DFT results

crystal	symmetry	system	method	volume [Å³/atom]	lab value
lanthanum bismuthide	#123	under 6 GPa	GGA-PBEsol	28.4	-
PbSn2HgSe4	#74	ordered Imma structure with 62% unlike-atom pairs	PET-OMat-S (machine-learned potential)	27.6	-
PtCu2Al	#123	-	r²SCAN	13.0	-
Ba2Pt3AuSn4	#115	-	LDA	23.5	-
ZrCoZn5	#123	-	r²SCAN	15.6	-
bcc argon	-	under 2 GPa	rVV10	28.5	-
HfTi2N3	P21/m	-	mBEEF	10.1	-
CaAuAs	#187	-	r²SCAN	22.8	-
PdAu4Ag3	I4/mmm	-	r2SCAN+D3(BJ)+SOC	16.6	-
t-selenium	-	ε_[11-20] = +1.5%, uniaxial	vdW-DF2	31.3	unstrained Se (P3121): volume = 27.26 Å³/atom (diffraction)
LiAuCl2	R-3m	-	SevenNet-0 (machine-learned potential)	25.0	-
SrCaInN	Cmcm	-	GGA-PBEsol	23.6	-
α-cobalt	#194	-	SevenNet-0 (machine-learned potential)	10.8	volume = 11.08 Å³/atom (diffraction)
NbMo2Pt2Si6	#8	-	HSE	14.3	-
BaAu5	#191	-	r²SCAN	22.3	volume = 21.23 Å³/atom (diffraction)
rocksalt tantalum nitride	-	-	optB88-vdW	10.7	TaN (P6/mmm): volume = 11.28 Å³/atom (diffraction)